Simulation summary

Calculations on Al₃As₂Sb (P3m1, #156) with WC yield an E_f of -0.32 eV atom⁻¹.
Calculations on a sheet of SnPtS2Se2 (+2.4% biaxial strain in its plane) with LDA (VWN) (remark: doubtful: it includes the strain energy of another functional's geometry) yield an elastic strain energy of 34.25 meV atom⁻¹.
With GGA-PBE, we obtain for HfZrTi₂Se₈ (C222, #21) a calculated band gap of 0.00 eV.
Calculations on InBN2 (P3m1) with AM05 yield a CBM effective mass of 0.17 m₀.
With WC, we obtain for W₃Nb (Cmmm, #65) a near-Fermi-level density of states (DOS, window half-width ≈ 0.2 eV) of 0.400 states/eV per atom and an average band velocity magnitude at E_F of 7.444 10⁵ m/s.
Calculations on a 2D sheet of WMoSe₄ with HSE06@PBE yield a calculated lowest direct band-gap energy E_dir of 1.927 eV.
Calculations on Ga₃P₂N (Cc, #9) (ε_[100] = +2%, uniaxial) with HSE06@PBE yield a calculated lowest direct band-gap energy E_dir of 1.829 eV.
With r2SCAN+rVV10, we obtain for Mn₂PCl (Cm, #8) a total magnetic moment per atom of 0.00 Bohr magnetons per atom.
With PW91, we obtain for AuInSn (Cm) (+3% biaxial strain in the (001) plane) a near-Fermi-level density of states (DOS, window half-width ≈ 0.2 eV) of 0.335 states/eV per atom.
Calculations on Sr2VNbO6 (P4/mmm) (-2.25% biaxial strain in the (001) plane) with GGA-PBE yield a unit-cell parameter a of 5.502 Å, a c of 4.038 Å, a D_calc of 5.637 g cm⁻³, a mean nearest-neighbor separation of 2.116 Å, a shortest V–neighbor distance in the first coordination shell of 1.932 Å and a longest center-to-vertex distance in the V coordination polyhedron of 2.019 Å.
With PBE+D3(BJ), we obtain for ZnSn₃O₄ (I4mm, #107) (ε_[001] = +1%, uniaxial) a unit-cell parameter a of 5.439 Å, a c of 9.305 Å, a D_calc of 5.859 g cm⁻³, a mean nearest-neighbor separation of 2.101 Å, a shortest Zn–neighbor distance in the first coordination shell of 2.021 Å and a longest center-to-vertex distance in the Zn coordination polyhedron of 2.021 Å.
With r²SCAN, we obtain for SrGeTi₂O₆ (P4mm, #99) a directionally averaged hole effective mass (harmonic mean) of 0.661 m₀.
Calculations on Cu₃Ag₃Sn₂ (P4mm, #99) (under an applied pressure of 10 GPa) with GGA-PBE yield a cell volume per atom of 15.9 Å^3/atom.
With optB88-vdW, we obtain for WMo₂ReS₈ (P6̄m2, #187) a cell volume per atom of 18.4 Å^3/atom.
Calculations on SrPbHf₂O₆ (Pmm2, #25) with GGA-PBE yield a cell volume per atom of 14.4 Å^3/atom.
With GGA-PBEsol, we obtain for ScAlO3 (R3c) (+1% uniaxial strain along [1-100]) a cell volume per atom of 9.8 Å^3/atom. In experiments on unstrained ScAlO3 (Pnma), the volume is 9.30 Å³/atom (diffraction).
Calculations on Ti₂MoN₃ (Immm, #71) with r²SCAN yield a cell volume per atom of 9.7 Å^3/atom.
Calculations on In₅AlAs₄N₂ (Pmm2, #25) with GGA-PBEsol yield a calculated band gap of 0.00 eV.
With r²SCAN, we obtain for a 2D sheet of Ga₂TeSe (uniaxial Δa/a_0 = +1.5%, with a the shortest lattice vector) a calculated lowest direct band-gap energy E_dir of 1.682 eV.
With r2SCAN+D3(BJ), we obtain for Sb₂STe₂ (Cm, #8) a cell volume per atom of 30.8 Å^3/atom.
With GGA-PBE, we obtain for InAl2N3 (P63mc) a calculated band gap of 1.34 eV.
With r2SCAN+D4, we obtain for 3R-gallium selenide a cell volume per atom of 24.6 Å^3/atom. In experiments on GaSe (P63/mmc), the volume is 24.24 Å³/atom (diffraction).
Calculations on MgZnAl₄O₈ (F4̄3m, #216) with GGA-PBEsol yield a cell volume per atom of 9.5 Å^3/atom.
With mBJ, we obtain for magnesium chromite (I4₁/amd, #141) (ε_biax = +3% in the (001) plane) a directionally averaged hole effective mass (harmonic mean) of 2.485 m₀ and a highest spin moment of any atom of 2.740 μB. In experiments on unstrained MgCr2O4 (I41/amd), the ordered moment is 1.94 μB (for Cr, neutron diffraction).
Calculations on Ni₂PI (R3̄m, #166) with GGA-PBE yield a near-Fermi-level density of states (DOS, window half-width ≈ 0.2 eV) of 0.760 states/eV per atom and an average band velocity magnitude at E_F of 3.500 10⁵ m/s.
With PET-MAD-S 1.6 (machine-learned potential), we obtain for 1T-rhodium ditelluride (ε_biax = -1.2% in the (0001) plane) an elastic strain energy of 2.113 meV atom⁻¹ and an average in-plane stress (σ_xx + σ_yy)/2 (tensile > 0) of -1.032 GPa.
With r²SCAN, we obtain for marcasite-type FeP2 (Pnnm) a calculated lowest direct band-gap energy E_dir of 0.885 eV.
Calculations on LiBiCl6 (R-3) (+1% uniaxial strain along [0001]) with GGA-PBEsol yield a unit-cell parameter a of 6.245 Å, a c of 17.32 Å, a D_calc of 3.650 g cm⁻³, a mean nearest-neighbor separation of 2.516 Å, a shortest Bi–neighbor distance in the first coordination shell of 2.509 Å and a longest center-to-vertex distance in the Bi coordination polyhedron of 2.509 Å.
With LDA (VWN), we obtain for AgZn₃ (P6̄m2, #187) (+3.6% biaxial strain in (0001), no Poisson relaxation) (remark: doubtful) a near-Fermi-level density of states (DOS, window half-width ≈ 0.2 eV) of 0.246 states/eV per atom and an average band velocity magnitude at E_F of 11.25 10⁵ m/s.
With GGA-PBE, we obtain for HfVMoC₂ (R3m, #160) (in the unit cell of TiVMoC₂) a near-Fermi-level density of states (DOS, window half-width ≈ 0.2 eV) of 0.322 states/eV per atom, a Drude plasma energy ħω_p averaged over directions of 4.086 eV, a ħω_p,ab of 4.119 eV, a bare c-axis plasma frequency ω_p,c of 4.019 eV, an orientationally averaged ρλ figure of merit of 15.48 10⁻¹⁶ Ω m² and a resistivity–mean free path product in the basal plane of 15.38 10⁻¹⁶ Ω m².
With SevenNet-l3i5 (machine-learned potential), we obtain for YScTa₂O₈ (P2, #3) an E_f of -3.21 eV atom⁻¹.
Calculations on GeSi₂ (P3m1, #156) (under uniaxial strain of -3% in the [0001] direction, other dimensions fixed) with GGA-PBE yield an elastic strain energy of 10.91 meV atom⁻¹ and a σ_uniaxial (tensile > 0) of -5.460 GPa.